compound	symmetry	case	theory	remark	result	expt.
rubidium lithium copper telluride (RbLiCu2Te2)	P-3m1	-	DFT (LDA)	-	reciprocal of the direction-averaged inverse hole effective mass 0.192 m_0	-
tin oxide (SnO)	Cmc21	-	GW (G₀W₀@PBE)	-	computed band-gap energy 1.7 eV	SnO (P4/nmm): band gap = 0.7 eV (indirect, optical absorption)
molybdenum rhenium sulfide (Mo3ReS8)	P-6m2	-	PBE+D3(BJ)	-	mean atomic volume 17 Å³ per atom	-
barium strontium hafnium oxide (BaSrHf2O6)	Amm2	-	PBE0	-	computed direct gap E_g,dir 6.291 eV	-
InGaSSe	Pm	-0.75% uniaxial strain along [100]	PBE+D3(BJ)	-	effective mass of electrons 0.12 m_0	-
GeSi7	R3	ε_biax = -0.5% in the (0001) plane	rev-vdW-DF2	doubtful	electronic density of states near the Fermi level (within about 0.2 eV) 0.107 states/eV per atom	-
tin platinum selenide (SnPtSe4)	P-3m1	-	optB88-vdW	-	electronic density of states near the Fermi level (within about 0.2 eV) 0.157 states/eV per atom	-
cesium rubidium iron arsenide (CsRbFe4As4)	Cmmm	-	DFT-PBEsol	doubtful: it includes the strain energy of another functional's geometry	formation energy from the elements -0.3 eV per atom	-
Hg2CdSeTe2	Imm2	-	DFT-r2SCAN	-	computed band-gap energy 0.0 eV	-
Pb2GeS2Se	P3m1	-	DFT-PBE	-	reciprocal of the direction-averaged inverse hole effective mass 0.185 m_0	-
titanium zirconium oxide (TiZrO4)	R-3m	-	WC	-	computed direct gap E_g,dir 1.847 eV	TiZrO4 (alloy, Pbcn): band gap = 3.65 eV (diffuse reflectance at room temperature)
Ti2P4Te	P-6m2	-	LAK	-	computed band-gap energy 0.0 eV	-